DFT results

Crystal & Space group & System & Method & Remark & Result & experiment \\
\hline
GaMgO$_4$Y & Imma & - & LDA & doubtful & directionally averaged hole effective mass (harmonic mean) 1.772 m₀ & - \\
Br$_2$CsIn & R$\bar{3}$m & - & HSE06 & - & theoretical energy gap 3.33 eV & - \\
Ba4SeTe3 & Cmmm & - & QSGW & - & theoretical energy gap 2.84 eV & - \\
Ga$_2$SSe & P3m1 & +1.5% axial strain along [1$\bar{1}$00] at fixed cross-section & r2SCAN+D3(BJ) & without LO-TO splitting & ω$_{max}$(Γ) 338 cm-1 & unstrained GaSe0.5S0.5 (alloy, layered hexagonal, P63/mmc): highest zone-centre phonon 340 cm⁻¹ (Raman spectroscopy) \\
Bi3S3O2 & I4/mmm & - & HSE06+D3(BJ) & - & theoretical energy gap 0.73 eV & - \\
Sc3Y2GaN6 & P3m1 & on the lattice of Sc3In2GaN6 & TM & - & theoretical energy gap 1.94 eV & - \\
BaCa$_2$Sn$_2$Sr & Pmn2$_1$ & - & r²SCAN & - & lowest Γ-point phonon frequency excluding acoustic modes (imaginary reported as negative) 58.46 cm-1 & - \\
RbLaTl2I6 & R3 & - & HSE06 & - & lowest Γ-point phonon frequency excluding acoustic modes (imaginary reported as negative) 22.01 cm-1 & - \\
GdH$_6$Rh & R$\bar{3}$m & - & r²SCAN & - & formation energy -0.45 eV/atom & - \\
F$_2$H$_4$KNa$_5$ & Cm & - & SevenNet-0 (machine-learned potential) & - & V/N 14.5 Å³/atom & - \\
AuCoSn & I4/mmm & - & HSE06 & - & formation energy 0.30 eV/atom & - \\
GePb$_2$Sn & P3m1 & -0.8% equibiaxial strain in (0001) & PBEsol & - & lowest Γ-point phonon frequency excluding acoustic modes (imaginary reported as negative) 17.92 cm-1 & - \\
Cd$_2$HgSe$_3$ & Cc & - & rVV10 & - & theoretical energy gap 0.00 eV & - \\
AsOScZn & R$\bar{3}$m & - & PBEsol & doubtful: the gap is so narrow that the bands may be crossed or inverted & theoretical smallest direct gap 0.476 eV & - \\
CGe$_5$Si$_2$ & P3m1 & +1.5% axial strain along [11$\bar{2}$0] at fixed cross-section & WC & - & density of states within about 0.2 eV of the Fermi energy 0.081 states/eV per atom & - \\
Ag$_3$FTe & R3 & - & r2SCAN+D3(BJ) & - & theoretical energy gap 0.69 eV & - \\
N$_3$Nb$_2$Ta & P4/mmm & - & MS1 & - & formation energy -0.61 eV/atom & - \\
Cd$_2$Zn & Fm$\bar{3}$m & - & PBEsol & - & arithmetic mean of the Voigt and Reuss shear moduli 16.57 GPa; Hill-averaged Young's modulus 45.36 GPa; elastic stiffness constant C$_{11}$ 77.25 GPa; elastic stiffness constant C$_{12}$ 47.82 GPa; elastic stiffness constant C$_{44}$ 17.93 GPa; Drude plasma energy ħω_p averaged over directions 8.753 eV & - \\
Al$_3$AsGaSb$_3$ & Pmm2 & - & HSE06 & - & maximum phonon frequency at Γ (simulation cell) 350.3 cm-1; ΔE$_{mix}$ vs. Pmm2 Ga$_4$AsSb$_3$ and Pmm2 Al$_4$AsSb$_3$ 9.911 meV atom⁻¹ & - \\
zinc-blende SiGe & F-43m & +1.2% shear strain between [001] and [110] & HSE06 & - & theoretical energy gap 1.11 eV & Si0.5Ge0.5 (alloy, amorphous): optical gap 1.45 eV (film, hydrogenated a-Si,Ge:H, about 50 at.% Ge, glow discharge, Tauc plot) \\
Mg3Y4Al & P4/mmm & - & r²SCAN & - & D$_{calc}$ 3.560 g/cm^3; average distance from each atom to its closest neighbor 3.238 angstrom; lattice constant a 3.742 angstrom; length of lattice vector c 15.17 angstrom; Y-site bond distance averaged over the first neighbor shell 3.384 angstrom & - \\
Ru3IrNi2 & P3m1 & - & BEEF-vdW & - & density of states within about 0.2 eV of the Fermi energy 1.391 states/eV per atom & - \\
Cs$_2$O$_2$S$_2$W & C2/c & - & DD-RSH-CAM+SOC & - & theoretical smallest direct gap 5.248 eV & - \\
Cl$_2$F$_2$InK & P4/mmm & - & PBEsol & - & lowest Γ-point phonon frequency excluding acoustic modes (imaginary reported as negative) 52.42 cm-1; average high-frequency dielectric constant 2.602; energy at which optical absorption first reaches 10 per micrometre 4.627 eV; reflectance R at λ = 589 nm 6.865 %; optical constant n at 589 nm 1.710; absorption index k at 589 nm 0.000 & - \\
GeO & I4/m & - & r2SCAN+rVV10 & - & lowest Γ-point phonon frequency excluding acoustic modes (imaginary reported as negative) 50.87 cm-1 & - \\
CaF$_2$ & Pnma & - & PET-MAD-S 1.6 (machine-learned potential) & - & mean phonon thermal conductivity κ$_{ph}$ at a temperature of 300 K 2.876 W m⁻¹ K⁻¹; average κ$_L$ at 300 K (isotopically pure) 2.880 W m⁻¹ K⁻¹ & CaF2 (cubic, Fm-3m): thermal conductivity 9.71 W/(m K) (single crystal, 309 K) \\
Ge2TeS2 & Cc & - & PET-MAD-S 1.6 (machine-learned potential) & - & compression modulus 9 GPa & - \\
C$_2$Si$_3$ & Cm & - & PET-OMat-S (machine-learned potential) & - & formation energy 0.49 eV/atom & - \\
CaPd3B & P4mm & - & HSE06 & - & V/N 15.6 Å³/atom & - \\
Al$_4$CuPd$_2$ & Cmmm & - & PBEsol & - & compression modulus 138 GPa & - \\
O$_5$RbSr$_2$Ta & Immm & - & PBEsol & doubtful: two programs disagree under PBEsol & electron band mass 1.42 m₀ & - \\
In6PSb5 & Pmm2 & - & HSE06 & - & theoretical smallest direct gap 0.156 eV & - \\